Simulation summary

1. γ-trisilicon tetranitride: PBE (remark: without LO-TO splitting) highest phonon wavenumber at q = 0 (without LO–TO splitting) 937 1/cm [measured: Si3N4 (beta, P63/m): highest zone-centre phonon 1045 cm⁻¹ (ceramic, 300 K, micro-Raman)]
2. manganese(II) chromite in F$\bar{4}$3m, #216, (001) plane strained biaxially by -2%: r2SCAN maximum atom-resolved spin moment 3.914 μB
3. monoclinic Ge1 O12 Sn1 Ti4 in C2: SevenNet-0 (machine-learned potential) incompressibility 10 GPa
4. Ge$_{2}$Sb$_{2}$SeTe$_{4}$ in Cm, #8, -4.5% biaxial strain in (010), no Poisson relaxation: PBEsol direction-averaged in-plane stress σ$_{ip}$ (positive for tension) -5.614 GPa
5. Rb$_{2}$PdC$_{2}$ in P$\bar{3}$m1, #164, (0001) plane strained biaxially by +0.75%: PBE ε$_{zz}$ (z normal to the (0001) plane) -0.061 %
6. AuCu3-type lanthanum tristannide, +2.25% axial strain in the [001] direction: PBEsol (remark: doubtful) density of states within about 0.2 eV of the Fermi energy 0.602 states/eV per atom, Fermi-surface average of v$_{F}$ 6.042 10⁵ m/s
7. B2 MgY in Pm-3m: PBEsol+SOC density of states within about 0.2 eV of the Fermi energy 1.310 states/eV per atom, Fermi-surface average of v$_{F}$ 2.973 10⁵ m/s
8. BaIn$_{4}$Ga$_{3}$ in P4/mmm, #123: PBE formation energy from the elements -0.23 eV atom⁻¹
9. Ti$_{2}$AlN MAX phase, +1% biaxial strain in (10$\bar{1}$0), no Poisson relaxation: SevenNet-0 (machine-learned potential) strain energy per atom 2.604 meV atom⁻¹, direction-averaged in-plane stress σ$_{ip}$ (positive for tension) 3.070 GPa
10. YScN2 in P4/mmm, -4.5% uniaxial strain along [100]: PET-OMat-S (machine-learned potential) strain energy per atom 28.56 meV atom⁻¹, stress along the uniaxial loading direction (positive for tension) -15.68 GPa
11. MgSn2Zn3O6 in Pmm2, at 6 GPa: PBE+D3(BJ) cell length a 3.216 Å, lattice parameter b 10.87 Å, cell parameter along the c axis 4.450 Å, mass density 5.912 g/cm3, average nearest-neighbour interatomic distance 1.974 Å, avg. NN distance at the Mg site (2 neighbors) 1.903 Å
12. ordered Sn$_{0.125}$Si$_{0.875}$C in P3m1, #156: GFN1-xTB (tight binding) (remark: without LO-TO splitting) highest phonon wavenumber at q = 0 (without LO–TO splitting) 870 1/cm
13. 1T-SnSe2 in P-3m1: PET-OMAD-S+D3(BJ) (machine-learned potential) minimum optical phonon frequency ω$_{min}$ at the Γ point (imaginary modes negative) 145.8 1/cm
14. InGaAlSb$_{3}$ in Imm2, #44: PBEsol cell length a 4.430 Å, lattice parameter b 4.437 Å, cell parameter along the c axis 18.78 Å, mass density 5.190 g/cm3, average nearest-neighbour interatomic distance 2.692 Å, minimum first-shell distance around Ga 2.666 Å
15. Sn$_{2}$Ge$_{2}$Se$_{5}$S$_{3}$, 2D form, in-plane strain: -2.4%, biaxial: GLLB-SC effective mass of electrons 0.37 m₀
16. Zn2SeTe in P3m1, -1.5% biaxial strain in the (11-20) plane: Stillinger-Weber (force field) mean atomic volume 25.2 A^3/atom
17. CuAl5 in R-3c: EAM (force field) minimum optical phonon frequency ω$_{min}$ at the Γ point (imaginary modes negative) 76.24 1/cm
18. SbFeO$_{3}$ in R3m, #160, under uniaxial strain of +1.5% in the [0001] direction, other dimensions fixed: PBE magnetic moment 0.00 μB/atom
19. In in Im-3m: PBEsol+D3(BJ) mean atomic volume 24.2 A^3/atom [measured: In (I4/mmm): volume 26.02 Å³/atom (diffraction)]
20. CdS in F-43m, on the lattice of CdSe: Stillinger-Weber (force field) (remark: without LO-TO splitting) highest phonon wavenumber at q = 0 (without LO–TO splitting) 349 1/cm [measured: CdS (F-43m): highest zone-centre phonon 246 cm⁻¹ (film, 4.1 nm, 100 K, in situ resonant Raman)]
21. Ba$_{2}$PbNb$_{3}$O$_{9}$ in P4/mmm, #123: SevenNet-0 (machine-learned potential) incompressibility 164 GPa
22. RbBiO$_{2}$ in R$\bar{3}$m, #166: MACE-MPA-0 (machine-learned potential) formation energy from the elements -1.41 eV atom⁻¹
23. HfWC2 in R-3m: PBE mean atomic volume 11.3 A^3/atom
24. Mg2Sn2HfO8 in C2/m: PBE theoretical direct band gap 2.333 eV